crystal & symmetry & case & expt. & theory & remark & result \\
\hline
BaHgO2 & R-3m & - & BaHgO2 (P6322): volume = 20.59 Å³/atom (diffraction) & r²SCAN & - & volume 24 A^3/atom \\
CHf$_{2}$N$_{2}$Nb & I4mm, No. 107 & - & - & DFT-LDA & - & calculated bandgap energy 0.0 eV \\
B6O & R-3m & -2% biaxial strain in the (0001) plane & - & GGA-PBEsol & doubtful & m$_{h}$* (harmonic average over directions) 0.552 m_0 \\
Y2C & R-3m & -3% uniaxial strain along [0001] & - & PET-OMat-S (machine-learned potential) & without LO-TO splitting & highest-frequency Γ mode without LO–TO splitting 376 cm-1 \\
AlCuTi$_{2}$ & I4/mmm, No. 139 & - & - & r2SCAN+SOC & - & calculated bandgap energy 0.0 eV \\
Mo & Im$\bar{3}$m, No. 229 & at 10 GPa & Mo (Im-3m) at ambient pressure: electron–phonon coupling constant = 0.41 (by McMillan's formula, inverted McMillan formula from Tc and the Debye temperature) & GGA-PBEsol & - & λ$_{e}$-ph 0.418; 300 K electron mean free path 13.58 nm \\
C$_{2}$NbTa & P$\bar{6}$m2, No. 187 & - & - & GGA-PBEsol & doubtful & phonon-limited in-plane resistivity ρ$_{ab}$ at 300 K 69.56 micro-ohm cm; phonon-induced electrical resistivity in the c direction at 300 K 108.5 micro-ohm cm; λ$_{e}$-ph 2.024; 300 K electron mean free path 1.080 nm \\
N$_{2}$RuV & P$\bar{6}$m2, No. 187 & - & - & rVV10 & - & mean density of states in a window of roughly ±0.2 eV centred on E$_{F}$ 0.802 states/eV per atom; average v$_{F}$ 3.034 10⁵ m/s \\
hcp K & P6$_{3}$/mmc, No. 194 & - & K (Im-3m): density = 0.862 g/cm³ (at STP) & GGA-PBEsol & - & mass per unit volume 0.914 g cm⁻³; average nearest-neighbour interatomic distance 4.610 Å; lattice constant a 4.610 Å; lattice parameter c 7.720 Å; shortest K–X distance (X any atom) 4.610 Å \\
C$_{2}$VZr & P4/mmm, No. 123 & - & - & DFT-LDA & - & mean density of states in a window of roughly ±0.2 eV centred on E$_{F}$ 0.458 states/eV per atom; average v$_{F}$ 4.101 10⁵ m/s; VRH shear modulus G 189.6 GPa; Young's modulus (Voigt–Reuss–Hill average) 461.2 GPa; second-order elastic constant C$_{11}$ 510.4 GPa; second-order elastic constant C$_{12}$ 181.5 GPa \\
NaCl-type AsSc & - & - & formation enthalpy = -268 kJ/mol (298 K, thermochemical tables) & DFT-LDA & - & ΔH$_{f}$ -1.5 eV atom⁻¹ \\
rhombohedral GeTe & - & - & bulk modulus = 35 GPa (synchrotron powder XRD in a diamond anvil cell) & GGA-PBEsol & - & bulk modulus K 44 GPa \\
Al$_{2}$PSb & P3m1, No. 156 & - & - & GGA-PBEsol & - & Θ$_{D}$ (elastic) 356.0 K \\
Hg$_{2}$Se$_{3}$Zn & P3m1, No. 156 & - & - & DFT-LDA & - & ΔH$_{f}$ -0.3 eV atom⁻¹ \\
GeN$_{2}$Zn & R$\bar{3}$m, No. 166 & (0001) in-plane biaxial strain of -1% & - & PBE+U & - & strain energy per atom 3.170 meV/atom; average in-plane stress (tensile positive) -5.437 GPa \\
AlBAs2 & P-4m2 & at 4 GPa & - & PET-OMat-S (machine-learned potential) & - & lattice thermal conductivity at 300 K, averaged over x, y and z 87.03 W m⁻¹ K⁻¹; lattice thermal conductivity κ$_{⊥}$ (normal to c) at 300 K 92.06 W m⁻¹ K⁻¹; lattice thermal conductivity in the c direction at 300 K 76.97 W m⁻¹ K⁻¹; isotropic average of the lattice thermal conductivity tensor at 300 K in the absence of isotopic disorder 88.08 W m⁻¹ K⁻¹ \\